Calculated properties

- tetragonal GdIn (P4/mmm): DFT-r2SCAN cell volume per atom 27 A^3/atom; vs lab value: volume 26.70 Å³/atom (diffraction)
- orthorhombic Mg<sub>2</sub>OS (Pmmn): DFT-r2SCAN electron mass parallel to the b-axis 0.23 m0, conduction-band effective mass along c 0.86 m0, m<sub>e</sub>*[100] 1.2 m0
- tetragonal Dy<sub>5</sub>Tl<sub>3</sub> (I4/mcm): DFT-r2SCAN ħω_p 1.27 eV, Fermi velocity v<sub>F</sub> (rms) 1.93 ×10⁵ m/s, λ × ρ<sub>0</sub> 65.5 ×10⁻¹⁶ Ω m², smallest principal plasma frequency 1.19 eV, ω<sub>p</sub>,max 1.42 eV, product of resistivity and electron mean free path along the most favourable axis 53.3 ×10⁻¹⁶ Ω m²
- rhombohedral As<sub>2</sub>TeI (R-3m): r2SCAN+rVV10 cell volume per atom 30 A^3/atom
- cubic HfTiMn<sub>2</sub> (Fm-3m): DFT-r2SCAN abs(m<sub>spin</sub>) on Hf (SOC) 0.37 μB, abs(m<sub>spin</sub>) on Ti (SOC) 1.25 μB, abs(m<sub>spin</sub>) on Mn (SOC) 3.04 μB, total spin moment M<sub>spin</sub> with spin–orbit coupling (SOC) 3.59 μB per formula unit
- tetragonal Mo<sub>3</sub>B<sub>2</sub> (P4/mbm): DFT-r2SCAN imaginary part of the interband dielectric function at 3 eV 18, imaginary part of the interband dielectric function at 5 eV 14
- rhombohedral Sr<sub>3</sub>Pt<sub>7</sub>Cu<sub>2</sub> (R-3m): DFT-r2SCAN average Bader volume per Sr atom 16.8 Å^3, average Bader volume per Pt atom 21.2 Å^3, average Bader volume per Cu atom 12.6 Å^3
- PtAsP (P21/c): DFT-r2SCAN imaginary part of the interband dielectric function at 0.5 eV 1.3, imaginary part of the interband dielectric function at 0.75 eV 0.70, imaginary part of the interband dielectric function at 1 eV 1.6, imaginary part of the interband dielectric function at 1.25 eV 2.2, imaginary part of the interband dielectric function at 1.5 eV 5.9, imaginary part of the interband dielectric function at 2 eV 20
- orthorhombic CrCoNi<sub>14</sub> (Amm2): DFT-r2SCAN average Bader volume per Cr atom 9.6 Å^3, average Bader volume per Co atom 10.7 Å^3, average Bader volume per Ni atom 10.8 Å^3
- monoclinic NaNi<sub>2</sub>(SeO<sub>4</sub>)<sub>2</sub>(OH)·H<sub>2</sub>O (Cm): r2SCAN+U m*<sub>DOS</sub> (electrons) 0.58 m0, N<sub>C</sub> (300 K) 1.1e+19 per cm³, ΔE to next CB (same spin) 0.54 eV, hole mass 21 m0, valence band DOS mass 14 m0, VB effective density of states at 300 K 1.3e+21 per cm³
- orthorhombic GeNF (Cmc2<sub>1</sub>): r2SCAN+rVV10 formation enthalpy -1.2 eV per atom
- tetragonal La<sub>2</sub>NiRh<sub>3</sub>Sn<sub>4</sub> (P-4m2), 119Sn Mössbauer spectrum: DFT-r2SCAN average isomer shift relative to CaSnO<sub>3</sub> or SnO<sub>2</sub> 1.67 mm/s
- monoclinic BiNbO<sub>4</sub> (C2): r2SCAN shifted to the HSE06 gap + spin-orbit coupling n(0) 2.24, high-frequency dielectric constant 5.03, 589 nm refractive index 2.33, Δn (long-wavelength limit) 0.283, 589 nm birefringence 0.329, V-number 19
- tetragonal W<sub>5</sub>Sb<sub>4</sub> (I4/m): DFT-r2SCAN average Bader volume per W atom 17.0 Å^3, average Bader volume per Sb atom 23.6 Å^3
- monoclinic Ba(VO)<sub>2</sub>(AsO<sub>4</sub>)<sub>2</sub> (Cc): r2SCAN+U electron occupation of the 5p subshell per barium atom 5.9, DOS-weighted average of E − E<sub>VBM</sub> over occupied Ba 5p states -11.42 eV, electron occupation of the 3d subshell per vanadium atom 3.0, DOS-weighted average of E − E<sub>VBM</sub> over occupied V 3d states -3.02 eV, electron occupation of the 4s subshell per arsenic atom 0.5, DOS-weighted average of E − E<sub>VBM</sub> over occupied As 4s states -9.76 eV
- α-LiUO<sub>2</sub>(PO<sub>4</sub>): DFT-r2SCAN C<sub>44</sub> 25.5 GPa, C<sub>55</sub> 49.8 GPa, C<sub>66</sub> 19.9 GPa, C<sub>14</sub> -9.6 GPa, C<sub>15</sub> 0.1 GPa, C<sub>16</sub> 8.0 GPa